* tetragonal SrGeP (P4/nmm): MACE-MPA-0 (machine-learned potential) (remark: without LO-TO splitting) maximum zone-center phonon frequency (no LO-TO splitting) 365 cm-1
* Li6PO5F (F-43m): r2SCAN+D4 volume per atom 10.1 A^3/atom
* monoclinic GaNbO₄ (C2/m), +1.5% isotropic strain within the (010) plane: DD-r2SCANH+SOC calculated VBM–CBM gap 6.21 eV
* rhombohedral Cs₂PbS₂O₈ (R3̄m): RS-DDH calculated VBM–CBM gap 7.36 eV
* CdZnS2 (P-4m2): PET-OMat-S (machine-learned potential) volume per atom 23.0 A^3/atom
* hexagonal AlPdGa (P6̄m2): r²SCAN volume per atom 15.3 A^3/atom
* rhombohedral Y₂CBr₂ (R3̄m), shear strain of +3.6% between the [112̄0] and [0001] directions: BEEF-vdW lowest optical phonon frequency at Γ (imaginary shown as negative) 72.93 cm-1
* trigonal Hf₂ZrSeTe₅ (P3m1), at 6 gigapascals: r2SCAN+rVV10 calculated VBM–CBM gap 0.00 eV
* CsCl-type LuZn: PBEsol (remark: without LO-TO splitting) maximum zone-center phonon frequency (no LO-TO splitting) 143 cm-1
* cubic Zn₆TiO₈ (Fm3̄m): LDA+U calculated lowest direct band-gap energy E_dir 1.990 eV
* CaZn2P2 (P-3m1): r²SCAN calculated VBM–CBM gap 1.12 eV
* chalcopyrite BeSiN₂, at 2.5 gigapascals: PET-OMat-S (machine-learned potential) isotropic average of the lattice thermal conductivity tensor at 300 K 169.9 W/m-K, lattice thermal conductivity κ_⊥ (normal to c) at 300 K 162.4 W/m-K, c-axis component of the lattice thermal conductivity tensor at 300 K 184.7 W/m-K, average κ_L at 300 K (isotopically pure) 177.7 W/m-K
* rhombohedral NaLi₂BiI₆ (R3), under biaxial strain of +3% in the (0001) plane, other dimensions fixed: AM05 ΔE vs. the undeformed cell 5.850 meV atom⁻¹, average in-plane stress (σ_xx + σ_yy)/2 (tensile > 0) 0.845 GPa
* rhombohedral Mo₂CGe (R3m): r²SCAN volume per atom 13.2 A^3/atom
* monoclinic ordered La₃As₁.₅P₀.₅ (Cm), uniaxial strain ε = +1% along [100]: PBEsol lowest optical phonon frequency at Γ (imaginary shown as negative) 61.58 cm-1
* tetragonal Ag₂GaSn (P4/mmm): r²SCAN formation energy 0.13 eV per atom
* CuAuZnGeS4 (I-4): PBEsol formation energy -0.37 eV per atom
* monoclinic BiSbSe₂Te (P2₁/m), at 3 gigapascals: HSE06+D3(BJ) calculated lowest direct band-gap energy E_dir 0.597 eV [lab value: BiSbSe2Te (tetradymite solid solution, R-3m) at ambient pressure: band gap 0.3 eV (77 K, scanning tunneling spectroscopy)]
* tetragonal ScCuSe₂ (P4̄2₁m): evGW0@r2SCAN calculated lowest direct band-gap energy E_dir 1.751 eV
* tetragonal Tl₂MnSnS₄ (I4̄2m): PBEsol Debye temperature derived from elastic moduli 174.7 K
* monoclinic Lu₃InC₂F₄ (Cm): r²SCAN (remark: doubtful: two programs disagree under PBEsol) unit-cell parameter a 13.83 Å
* tetragonal KTl₂NbSe₄ (I4̄2m): PET-MAD-S 1.6 (machine-learned potential) single-crystal elastic constant C11 43.73 GPa, single-crystal elastic constant C12 8.34 GPa, single-crystal elastic constant C13 8.11 GPa, single-crystal elastic constant C33 37.63 GPa, single-crystal elastic constant C44 1.50 GPa
* tetragonal Sr₂Cu₂InSi (P4mm): PBEsol (remark: without LO-TO splitting) maximum zone-center phonon frequency (no LO-TO splitting) 274 cm-1
* orthorhombic ordered Mg₀.₅Hg₀.₅Te (Pmn2₁), at 3 gigapascals: HSE06 first-shell Hg bond distance (max.) 2.791 Å, volume change -6.481 %